Computed values

With PBEsol, we obtain for wurtzite AlN (ε_biax = -1% in the (0001) plane) a V/N of 10.3 Å^3/atom. When unstrained AlN (P63mc) is measured, the volume is 10.43 Å³/atom (diffraction).